Calculated properties

DD-RSH-CAM run on Li2TaBiO6 (space group #146) finished: calculated band gap = 3.76 eV
PBEsol run on SrCo2SiGe (space group #107) finished: minimum optical phonon frequency ω_min at the Γ point (imaginary modes negative) = 152.8 1/cm
HSE06 run on MgMnF6 (space group #149) finished: largest atomic spin magnetic moment = 2.873 μ_B
LDA run on Be2SnGePAs3 (space group #1), at p = 1.5 GPa finished: calculated lowest direct bandgap = 0.916 eV
r2SCAN run on AuGaSe2 (space group #166) finished: C33 = 261.6 GPa, C44 = 4.59 GPa, Poisson's ratio (Voigt–Reuss–Hill average) = 0.392
LDA run on BaRuPF (space group P4/nmm), +2% uniaxial strain along [100] finished: density of states N(E) averaged over approximately E_F ± 0.2 eV = 0.325 states/eV per atom
LAK run on KNaBi2Ti4O12 (space group #38) (remark: doubtful: it includes the strain energy of another functional's geometry) finished: formation energy = -2.72 eV per atom
HSE06 run on Y2C3N6 (space group #12), biaxially strained by +2.4% in the (001) plane finished: calculated lowest direct bandgap = 3.844 eV
r²SCAN+D3(BJ) run on C16H16N2S4 (space group #2) finished: V/N = 10.6 Å³/atom
r2SCAN run on Ti6Sc2N (space group P-3m1) (remark: doubtful: the average over energy may be far from the value at the Fermi level itself, and can even change the other way) finished: density of states N(E) averaged over approximately E_F ± 0.2 eV = 0.952 states/eV per atom
r2SCAN run on Ta2IrAl5 (space group #12), [010] axis strained uniaxially by +1.2% finished: a = 9.750 angstrom, lattice constant b = 5.679 angstrom, lattice constant c = 5.516 angstrom, calculated density = 9.031 g/cm^3, mean NN distance = 2.758 angstrom, shortest center-to-vertex distance in the Al coordination polyhedron = 2.758 angstrom
r2SCAN run on tantalum phosphide (TaP) (space group #225) finished: formation energy = -0.46 eV per atom
HSE06 run on Yb2FeH6 (space group #225) finished: V/N = 9.0 Å³/atom
r2SCAN run on RhAsS (space group Pmn21) finished: median of the energy distribution of optical transitions = 3.346 eV
RPA@r²SCAN run on ScTi2In3 (space group #65) finished: formation energy = -0.27 eV per atom
MACE-MPA-0 (machine-learned potential) run on Co2Ni3Si10 (space group #71) (remark: without LO-TO splitting) finished: highest phonon wavenumber at q = 0 (without LO–TO splitting) = 360 1/cm
r2SCAN run on Yb2AgAuIn4 (space group #38), [010] axis strained uniaxially by +1.5% finished: strain energy per atom = 1.130 meV per atom, axial stress under uniaxial loading (tensile positive) = 1.137 GPa
r2SCAN run on Bi8O8Te3S (space group #123), [110]–[001] shear strain: +1.5% finished: strain energy per atom = 0.116 meV per atom, shear component of the stress tensor = 0.128 GPa
PBEsol run on Sc2InS (space group #166) finished: formation energy = -1.26 eV per atom
LDA run on TaCo (space group #221) (remark: not the ground state; doubtful) finished: V/N = 13.4 Å³/atom
r2SCAN run on IrAgCu2Al4 (space group P3m1), +1.6% uniaxial strain along [0001], other dimensions held finished: mean NN distance = 2.542 angstrom, shortest center-to-vertex distance in the Cu coordination polyhedron = 2.510 angstrom, first-shell Cu bond distance (max.) = 3.277 angstrom
HSE06 run on GaSeO (space group P1) finished: calculated band gap = 0.00 eV
rVV10 run on C20H8Cl4N2 (space group #14), at p = 2 GPa finished: V/N = 10.5 Å³/atom; vs lab value: C20H8Cl4N2 (P21/c) at ambient pressure: volume 11.88 Å³/atom (150 K, diffraction)
WC run on Ag2LiSbS4 (space group #121) (remark: without LO-TO splitting) finished: highest phonon wavenumber at q = 0 (without LO–TO splitting) = 362 1/cm
PBEsol run on Ge2Si7C (space group #44), [010]–[100] shear strain: +3% finished: calculated band gap = 0.00 eV
SevenNet-0 (machine-learned potential) run on CaCe3Se4 (space group #65) finished: formation energy = -1.84 eV per atom
PBEsol run on ScGa3Al3Sb7 (space group #160) finished: m_e* = 0.08 m_0
HSE06+D3 run on In7GaSe4S4 (space group #156), [0001] axis strained uniaxially by +1.5% finished: calculated lowest direct bandgap = 1.549 eV
r2SCAN run on LaGaAsBi (space group C2221), at 1 GPa finished: density of states N(E) averaged over approximately E_F ± 0.2 eV = 0.076 states/eV per atom
LDA run on HfAuF6 (space group R-3) (remark: doubtful: it includes the strain energy of another functional's geometry) finished: formation energy = -2.73 eV per atom
HSE06@PBE run on Sn5Ge3O8 (space group P4mm), P4mm order with 33% unlike pairs finished: calculated band gap = 0.68 eV
PET-OMat-S (machine-learned potential) run on ScInAl2N4 (space group #156), [0001] axis strained uniaxially by -2% finished: V/N = 12.8 Å³/atom